Calculated properties

Experimentally, TiN (Fm-3m) has a volume of 9.51 Å³/atom (diffraction), a density of 5.4 g/cm³ (cubic (fcc)) and a bulk modulus of 325 GPa (cubic). We ran r²SCAN on rock-salt TiN (Fm-3m) and found that its zero-point volume expansion is 0.76 % of volume, its volume V at T = 300 K is 9.58 Å³/atom, its density ρ at T = 300 K is 5.36 g cm⁻³, its static bulk modulus is 295 GPa, its incompressibility at 0 K is 287 GPa and its incompressibility at 300 K is 284 GPa.
As measured, CrSi (P213) has a volume of 12.33 Å³/atom (diffraction) and a density of 5.38 g/cm³ (B20). When B20 CrSi is calculated with r²SCAN, the zero-point volume expansion is 0.69 % of volume, the volume V at T = 300 K is 12.47 Å³/atom, the density ρ at T = 300 K is 5.33 g cm⁻³, the static bulk modulus is 155 GPa, the incompressibility at 0 K is 151 GPa and the incompressibility at 300 K is 148 GPa.
We ran r²SCAN on ScGe₂ (Cmcm) and found that its zero-point volume expansion is 0.54 % of volume, its volume V at T = 300 K is 18.66 Å³/atom, its density ρ at T = 300 K is 5.64 g cm⁻³, its static bulk modulus is 83 GPa, its incompressibility at 0 K is 81 GPa and its incompressibility at 300 K is 79 GPa.
Measurements on Rh3Ti (Pm-3m) find a volume of 13.96 Å³/atom (diffraction) and a density of 10.51 g/cm³. We ran r²SCAN on Rh₃Ti (Pm3̄m) and found that its zero-point volume expansion is 0.36 % of volume, its volume V at T = 300 K is 14.07 Å³/atom, its density ρ at T = 300 K is 10.52 g cm⁻³, its static bulk modulus is 251 GPa, its incompressibility at 0 K is 247 GPa and its incompressibility at 300 K is 242 GPa.
In the lab, Cr2Nb (Fd-3m) shows a volume of 14.13 Å³/atom (diffraction), a density of 7.7 g/cm³ (C15, 298 K) and a bulk modulus of 229.4 GPa (experiment quoted from Chu et al. 1995). We ran r²SCAN on C15 Cr₂Nb and found that its zero-point volume expansion is 0.29 % of volume, its volume V at T = 300 K is 13.85 Å³/atom, its density ρ at T = 300 K is 7.87 g cm⁻³, its static bulk modulus is 242 GPa, its incompressibility at 0 K is 240 GPa and its incompressibility at 300 K is 237 GPa.
As measured, AlCr2C (MAX phase, P63/mmc) has a bulk modulus of 165 GPa. As measured, AlCr2C (P63/mmc) has a density of 5.1 g/cm³. We ran r²SCAN on AlCr₂C (R3m) and found that its zero-point volume expansion is 0.88 % of volume, its volume V at T = 300 K is 11.40 Å³/atom, its density ρ at T = 300 K is 5.21 g cm⁻³, its static bulk modulus is 163 GPa, its incompressibility at 0 K is 157 GPa and its incompressibility at 300 K is 154 GPa.
As measured, Cu2HgSnSe4 (I-42m) has a volume of 24.25 Å³/atom (diffraction) and a density of 6.514 g/cm³ (tetragonal, calculated from lattice parameters, X-ray). We ran r²SCAN on stannite Cu2HgSnSe4 (I-42m) and found that its zero-point volume expansion is 0.42 % of volume, its volume V at T = 300 K is 24.92 Å³/atom, its density ρ at T = 300 K is 6.35 g cm⁻³, its static bulk modulus is 60 GPa, its incompressibility at 0 K is 59 GPa and its incompressibility at 300 K is 58 GPa.
When MnFe15 (Pm-3m) is calculated with r²SCAN, the zero-point volume expansion is 0.64 % of volume, the volume V at T = 300 K is 11.93 Å³/atom, the density ρ at T = 300 K is 7.76 g cm⁻³, the static bulk modulus is 157 GPa, the incompressibility at 0 K is 153 GPa and the incompressibility at 300 K is 148 GPa.